Q: What does derived from HSE06, and from the study of self-trapping (r2SCAN, with the carrier's self-interaction removed), with any spin-orbit correction give for CaLaGa₃OS₆ (space group P2₁, No. 4)?
A: The calculated band gap, with any spin-orbit shift, less the depth of the self-trapped hole's level is 2.14 eV.

Experimentally, P (Cmce) has a volume of 19.03 Å³/atom (293 K, diffraction).
Task: estimate the r2SCAN+rVV10 result for orthorhombic black P.
Answer: volume 19.7 Å³/atom